First-principles data

Ta2WMoN4 (P3m1) | DFT-PBEsol | E_f: -0.90 eV per atom
As2S2Se (R-3m), constrained to the Sc2S2Se lattice | SCAN | hole effective mass (harmonic mean over directions): 0.607 m₀
Hf2Ni3CuGa2 (P3m1) | PET-OMat-S (machine-learned potential) | K0: 147 GPa
PdFeO2 (R-3m) | PET-OMat-S (machine-learned potential) | arithmetic mean of the Voigt and Reuss shear moduli: 64.47 GPa | E_VRH: 168.7 GPa | single-crystal elastic constant C11: 210.5 GPa | single-crystal elastic constant C12: 81.42 GPa | single-crystal elastic constant C13: 88.82 GPa | single-crystal elastic constant C33: 460.3 GPa
ScCrO4 (Cmcm) | DFT (LDA) | D(E) averaged from about 0.4 eV below to about 0.4 eV above EF: 0.421 states/eV per atom | spin polarization P close to the Fermi level: 86.26 % | maximum spin magnetic moment on a single atom: 0.851 Bohr magnetons
BaRuPF (P4/nmm), uniaxial strain ε = +1% along [100] | PET-MAD-S 1.6 (machine-learned potential) | energy difference ΔE with respect to the unstrained lattice: 0.695 meV atom⁻¹ | uniaxial stress σ (positive in tension): 1.172 GPa
NiCu6Zn (P4/mmm), +1.5% (001) biaxial strain | optPBE-vdW | D(E) averaged from about 0.2 eV below to about 0.2 eV above EF: 0.361 states/eV per atom | energy difference ΔE with respect to the unstrained lattice: 1.407 meV atom⁻¹ | mean in-plane normal stress in the tension-positive convention: 1.423 GPa
Ca4AgGeN2 (Amm2) | DFT-HSE06 (remark: doubtful: it includes the strain energy of another functional's geometry) | E_f: -0.62 eV per atom
Rb2Cd2PBi (P4mm) | DFT-PBEsol | arithmetic mean of the Voigt and Reuss shear moduli: 13.36 GPa | E_VRH: 33.60 GPa | single-crystal elastic constant C11: 51.86 GPa | single-crystal elastic constant C12: 12.15 GPa | single-crystal elastic constant C13: 13.40 GPa | single-crystal elastic constant C33: 31.03 GPa
Fe3Se4 (P63/m), constrained to the Ti3Se4 lattice | DFT (LDA) | D(E) averaged from about 0.4 eV below to about 0.4 eV above EF: 1.123 states/eV per atom | spin polarization P close to the Fermi level: -28.14 % | maximum spin magnetic moment on a single atom: 1.602 Bohr magnetons; vs experiment: unstrained Fe3Se4 (monoclinic Cr3S4 type, C2/m): ordered moment 2.89 μB (powder, for Fe, 4.2 K, neutron diffraction)
Zr4PtSi4 (C2/m) | HSE12s | D(E) averaged from about 0.2 eV below to about 0.2 eV above EF: 0.450 states/eV per atom
Ta2Si (I4/mcm), +1.6% [100] uniaxial strain, lateral dimensions fixed | DFT-r2SCAN | D(E) averaged from about 0.2 eV below to about 0.2 eV above EF: 0.501 states/eV per atom | energy difference ΔE with respect to the unstrained lattice: 4.457 meV atom⁻¹ | uniaxial stress σ (positive in tension): 5.548 GPa